First-principles data

PBE run on HfSnGe2O8 (space group I-4, No. 82) finished: electron band mass = 0.29 mₑ
PET-OMAD-S (machine-learned potential) run on AgCu5Sn2 (space group Pm, No. 6) (remark: without LO-TO splitting) finished: top zone-centre optical mode = 205 cm-1
PBE run on Pd5B (space group I4/mmm) finished: density of states within about 0.2 eV of the Fermi energy = 0.718 states/eV per atom
PBEsol run on MgGaAlSe4 (space group I-4) finished: lowest ω_opt(Γ) (< 0 if imaginary) = 77.00 cm-1, average high-frequency dielectric constant = 6.223, direction-averaged n(0) = 2.495, double refraction (n_e − n_o) = 0.059
WC run on lithium bismuthate (LiBiO3) (space group R-3c, No. 167) finished: computed smallest direct gap = 0.734 eV; vs lab value: LiBiO3 (Pccn): optical gap = 1.63 eV (diffuse reflectance)
MACE-MPA-0 (machine-learned potential) run on Li4NCl (space group P-6m2, No. 187) (remark: doubtful: it includes the strain energy of another functional's geometry) finished: formation energy = -0.67 eV per atom
PBE run on WVO4 (space group P2_1/c, No. 14), non-spin-polarized (remark: doubtful) finished: energy relative to the ferromagnetically initialized configuration = 100.2 meV per V atom
GFN1-xTB (tight binding) run on SnSi3Ge4 (space group Amm2, No. 38), (010) plane strained biaxially by +2.4% finished: E(ε) − E(0) = 10.82 meV/atom, avg. in-plane stress (+ = tension) = 2.910 GPa
PET-OMat-S (machine-learned potential) run on Zn7Se2Te5 (space group R3m, No. 160), (0001) plane strained biaxially by -1.6% finished: V/N = 27.2 Å^3/atom
PBEsol run on CrWN2 (space group P-6m2) (remark: not the ground state; doubtful) finished: V/N = 9.1 Å^3/atom
LDA run on LaPd2As2 (space group I4/mmm), -2% biaxial strain in the (001) plane finished: V/N = 18.3 Å^3/atom
PBEsol run on BaPbTi2O6 (space group Pmm2, No. 25), lattice fixed to that of BaPbZr2O6 finished: computed bandgap = 1.76 eV
HSE06@PBE run on SrBaZr2O6 (space group P4/mmm, No. 123), sheared by +6.75% between the [001] and [100] axes finished: computed bandgap = 4.82 eV
rSCAN run on α-cristobalite germania (remark: doubtful: it includes the strain energy of another functional's geometry) finished: formation energy = -1.73 eV per atom; vs lab value: GeO2 (phase not stated): formation enthalpy = -580 kJ/mol, or -2.004 eV/atom (298 K)
HSE06@PBE run on InPS2Te2 (space group C2, No. 5), (001) plane strained biaxially by -3% finished: computed smallest direct gap = 1.029 eV
r2SCAN run on CaMg2Sb2 (space group P-3m1, No. 164) finished: electron band mass = 0.31 mₑ
PBEsol run on NiCu4 (space group R-3m, No. 166), +1.2% [0001] uniaxial strain (remark: doubtful) finished: average transverse strain = -0.345 %
PBEsol run on FeCo2NiB4 (space group Amm2), +1.2% uniaxial strain along [001] finished: magnetic moment = 0.04 μ_B/atom
r2SCAN run on B1 aluminum phosphide finished: formation energy = -0.38 eV per atom; vs lab value: AlP (sphalerite, F-43m): formation enthalpy = -166.6 kJ/mol
PBEsol+D3(BJ) run on B3PAs2 (space group Imm2, No. 44) finished: computed smallest direct gap = 1.674 eV
PBE run on 2H-SiGe, -2.4% [0001] uniaxial strain (remark: without LO-TO splitting) finished: top zone-centre optical mode = 412 cm-1; vs lab value: Si0.5Ge0.5 (diamond-type random alloy, Fd-3m): highest zone-centre phonon = 490 cm⁻¹ (film, 300 K, Raman scattering)
r2SCAN run on Ni4SiGe3 (space group Pm, No. 6), +1.5% [100] uniaxial strain finished: density of states within about 0.2 eV of the Fermi energy = 0.262 states/eV per atom, E(ε) − E(0) = 1.648 meV/atom, σ_uniaxial (tensile > 0) = 2.668 GPa
PBE run on FeCoPdNi (space group Pmmm), -1.5% biaxial strain in the (100) plane finished: density of states within about 0.2 eV of the Fermi energy = 0.712 states/eV per atom, electron spin polarization in an energy window around E_F = -57.49 %, maximum atom-resolved spin moment = 2.840 μ_B
PBEsol run on ZrSi7C8 (space group P3m1, No. 156) (remark: doubtful: it includes the strain energy of another functional's geometry) finished: formation energy = -0.15 eV per atom
PBEsol run on In2AlGaAs3Sb (space group Amm2, No. 38), Amm2 ordering, 50% unlike pairs finished: formation energy = -0.21 eV per atom
PBE run on SrCu2O2 (space group I4_1/amd, No. 141), (001) plane strained biaxially by +0.8% finished: lowest ω_opt(Γ) (< 0 if imaginary) = 54.36 cm-1, average high-frequency dielectric constant = 5.856, direction-averaged n(0) = 2.420
MACE-MPA-0 (machine-learned potential) run on Bi4AsO4I (space group C2/m) finished: lowest ω_opt(Γ) (< 0 if imaginary) = -50.53 cm-1
HSE06@PBE run on Zr3Si3N8 (space group R-3m) finished: computed bandgap = 2.34 eV
PBE run on Ni2AlFe (space group P4/mmm, No. 123), -1.5% [001] uniaxial strain finished: magnetic moment = 0.84 μ_B/atom
HSE06 run on MgZnTe2 (space group Cmmm, No. 65) finished: computed smallest direct gap = 2.379 eV
PBEsol run on molybdenum diarsenide (MoAs2) (space group C2/m, No. 12), relaxed from C2 finished: closest interatomic contact involving molybdenum = 2.561 angstrom
r2SCAN run on vanadium diselenide (VSe2), nanosheet finished: work function φ = 5.09 eV